{"formula": "monoclinic InCu7O4", "sg": "C2/m", "case": "(001) biaxial strain, ε∥ = +2.25%, ε⊥ = 0", "xc": "DFT (PBEsol)", "mean in-plane normal stress in the tension-positive convention [GPa]": 3.779}
{"formula": "trigonal lanthanum oxyselenide (La2O2Se)", "sg": "P-3m1", "case": "(10-10) in-plane biaxial strain of +1%", "xc": "DFT (PBEsol)", "unit-cell parameter c [Å]": 7.164, "ρ_calc [g cm⁻³]": 6.351, "average nearest-neighbor distance [Å]": 2.543, "shortest Se nearest-neighbour distance [Å]": 3.107, "maximum first-shell Se–neighbour separation r_max [Å]": 3.126, "out-of-plane strain normal to (10-10) [%]": -0.887, "measured": "unstrained La2O2Se (hexagonal La2O3 type, P-3m1): a = 4.07, c = 7.124 Å"}
{"formula": "orthorhombic In3PAs2", "sg": "Pmm2", "case": "(001) in-plane biaxial strain of +2%", "xc": "MACE-MPA-0 (machine-learned potential)", "remark": "without LO-TO splitting", "ω_max(Γ) [cm^-1]": 306}
{"formula": "Mg2AuIn", "sg": "Pmm2", "case": "-1% biaxial strain in the (010) plane", "xc": "PET-OMat-S (machine-learned potential)", "strain-induced change in total energy [meV/atom]": 1.096, "mean in-plane normal stress in the tension-positive convention [GPa]": -0.808}
{"formula": "β-quartz silica", "xc": "TPSS", "calculated energy band gap [eV]": 6.21, "measured": "SiO2 (P3221): optical gap 9.65 eV (low-loss EELS onset)"}
{"formula": "orthorhombic NaH2N", "case": "ε = +4.5% along [001], all other strain components zero", "xc": "mBJ", "calculated Eg^dir [eV]": 5.130}
{"formula": "L10 FeNi", "sg": "P4/mmm", "case": "at 1.5 GPa", "xc": "DFT-LDA", "V/N [A^3/atom]": 10.3, "measured": "FeNi (P4/mmm) at ambient pressure: volume 11.49 Å³/atom (diffraction)"}
{"formula": "Pd2GeBi", "sg": "Cm", "case": "-1% uniaxial strain along [100]", "xc": "DFT (PBE)", "V/N [A^3/atom]": 19.4}
{"formula": "orthorhombic ordered W0.5Mo0.5N", "sg": "Imm2", "case": "uniaxial [010] strain of -1%", "xc": "MACE-MPA-0 (machine-learned potential)", "V/N [A^3/atom]": 9.9}
{"formula": "rhombohedral ScAl2B2N5", "sg": "R3m", "xc": "PET-OMat-S (machine-learned potential)", "remark": "without LO-TO splitting", "ω_max(Γ) [cm^-1]": 1121}
{"formula": "tetragonal ordered Sn0.5Ge0.5O2", "sg": "I4_1md", "xc": "DFT (PBEsol)", "minimum optical phonon frequency ω_min at the Γ point (imaginary modes negative) [cm^-1]": 120.0}
{"formula": "monoclinic ordered Hf0.75Ti0.25O2", "sg": "P2/m", "xc": "DFT (PBEsol)", "formation energy [eV atom⁻¹]": -3.49}